Computed values

| Crystal | Space group | System | Functional | Remark | Highest Γ-point phonon frequency [cm^-1] | expt. |
|---|---|---|---|---|---|---|
| Na2Hg2CSe | P-6m2 | - | MACE-MPA-0 (machine-learned potential) | without LO-TO splitting | 170 | - |
| In3ScO6 | R3 | - | PBE | without LO-TO splitting | 583 | - |
| delta-GaSe | P6_3mc | +2.4% isotropic strain within the (0001) plane | r2SCAN+D3(BJ)-ATM | without LO-TO splitting | 300 | unstrained GaSe (ε, P-6m2): highest zone-centre phonon = 308 cm⁻¹ (298 K, A1' mode, Raman) |
| hexagonal GaN | - | - | PBEsol | without LO-TO splitting | 680 | highest zone-centre phonon = 692 cm⁻¹ (300 K, inelastic x-ray scattering) |
| BiPSeTe2 | R3m | - | PET-OMat-S+D3(BJ) (machine-learned potential) | without LO-TO splitting | 292 | - |
| ZnGeN2 | R3m | -0.8% biaxial strain in the (0001) plane | PBEsol | without LO-TO splitting | 774 | unstrained ZnGeN2 (Pna21): highest zone-centre phonon = 785.9 cm⁻¹ (single crystal, polarized micro-Raman) |
| Fe2CoPdB2 | Pma2 | - | PET-OMat-S (machine-learned potential) | without LO-TO splitting | 489 | - |
| Hf2ZrTiSi4 | Pmm2 | - | PET-OMat-S (machine-learned potential) | without LO-TO splitting | 359 | - |
| ordered Ge0.25Si0.75 | P3m1 | - | PBEsol | without LO-TO splitting | 488 | Ge0.25Si0.75 (diamond-type random alloy, Fd-3m): highest zone-centre phonon = 502 cm⁻¹ (film, 300 K, Raman scattering) |
| CuCoAl2 | Fm-3m | - | PET-OMat-S (machine-learned potential) | without LO-TO splitting | 312 | - |
| AuCu3-type ThSn3 | - | - | PBEsol | without LO-TO splitting | 142 | - |
| ordered In0.5Ga0.5S | - | two-dimensional crystal, strained +1% along both in-plane axes | PBEsol | without LO-TO splitting | 326 | - |
| ZrAl2Sn | Pmm2 | - | PBE | without LO-TO splitting | 245 | - |
| Mg2Pb | Fm-3m | uniaxial strain ε = -3% along [001] | PBEsol | without LO-TO splitting | 225 | - |
| K2AuPCl6 | Fm-3m | - | PET-OMat-S (machine-learned potential) | without LO-TO splitting | 236 | - |
| hcp Au | - | +1% (11-20) biaxial strain, out-of-plane dimension fixed | PBE | without LO-TO splitting | 122 | - |
| Ni2Cu3Ag3 | P-6m2 | - | EAM (force field) | without LO-TO splitting | 249 | - |
| TiNbGe2 | R-3m | - | SevenNet-l3i5 (machine-learned potential) | without LO-TO splitting | 265 | - |
| YAu2Tl | Fm-3m | - | PBEsol | without LO-TO splitting | 132 | - |
| K2AuTlI6 | P4/mmm | - | SevenNet-0 (machine-learned potential) | without LO-TO splitting | 160 | - |
| MoTi2VO8 | Cmm2 | - | PET-OMat-S (machine-learned potential) | without LO-TO splitting | 838 | - |
| K2In2IClBr2 | P4mm | - | r2SCAN | without LO-TO splitting | 121 | - |
| B2 RuAl | - | - | PBE | without LO-TO splitting | 308 | - |
| Cs3AgO | P63/mmc | - | LDA | without LO-TO splitting | 348 | - |